Computed values

DFT (r2SCAN) gives tetragonal Zr2CaBaO6 [P4/mmm, #123] a conduction-band effective mass of 0.52 mₑ. CHGNet 0.3.0+D3(BJ) (machine-learned potential) gives rhombohedral antimony telluride [R-3m, #166] a lowest zone-centre optic mode frequency (negative when imaginary) of 14.50 cm-1. DFT (PBEsol) gives tetragonal Ni2AsBr [P-4m2, #115] (remark: without LO-TO splitting) a highest Γ-point phonon frequency of 326 cm-1. DFT (PBEsol) predicts that BaMnO3 [P63mc] (+0.75% biaxial strain in the (0001) plane) has a net spin moment of 0.60 μB/atom. DFT-LDA predicts that hexagonal gallium nitride has a Voigt–Reuss–Hill shear modulus of 109.8 GPa, an isotropic Young's modulus in the Voigt–Reuss–Hill (VRH) scheme of 278.1 GPa, an elastic stiffness coefficient c11 of 355.9 GPa, an elastic stiffness coefficient c12 of 135.4 GPa and an elastic stiffness coefficient c13 of 100.5 GPa. Experimentally, it has a shear modulus of 123 GPa (isotropic average of measured elastic constants), a Young's modulus of 287 GPa (wurtzite), a C11 of 390 GPa (wurtzite, single crystal, bulk), a C12 of 145 GPa (wurtzite) and a C13 of 106 GPa (wurtzite, single crystal, bulk). PW91 predicts that tetragonal Al2CuRuNi2 [P-4m2, #115] has a near-Fermi-level density of states (DOS, window half-width ≈ 0.2 eV) of 0.824 states/eV per atom. DFT (r2SCAN) predicts that orthorhombic ordered W0.5Mo0.5 [Amm2, #38] (ε_[010] = -0.75%, uniaxial) has a near-Fermi-level density of states (DOS, window half-width ≈ 0.2 eV) of 0.480 states/eV per atom. AM05 predicts that rhombohedral WVNb3C5 [R3m, #160] has a near-Fermi-level density of states (DOS, window half-width ≈ 0.2 eV) of 0.456 states/eV per atom. SevenNet-0 (machine-learned potential) gives tetragonal Ni6CoMn [P4/mmm, #123] ((001) biaxial strain, ε = -0.8%) an E_strain of 0.915 meV atom⁻¹ and an average in-plane stress (tensile positive) of -1.644 GPa. DFT-LDA gives Sr2SnGeF8 [P4mm] (remark: doubtful: it includes the strain energy of another functional's geometry) a formation enthalpy of -3.38 eV atom⁻¹. DFT (PBE) predicts that orthorhombic NiPtCoFe [Pmmm, #47] (ε_[001] = -0.8%, uniaxial) (remark: doubtful) has a mean Fermi velocity ⟨vF⟩ of 3.511 10⁵ m/s. DFT (PBEsol) gives orthorhombic Cu8HfSrGe2 [Cmmm, #65] ((010) biaxial strain, ε = -0.8%) a d_max from Sr to its first coordination shell of 2.877 Å and a lattice strain perpendicular to the (010) planes of 0.700 %.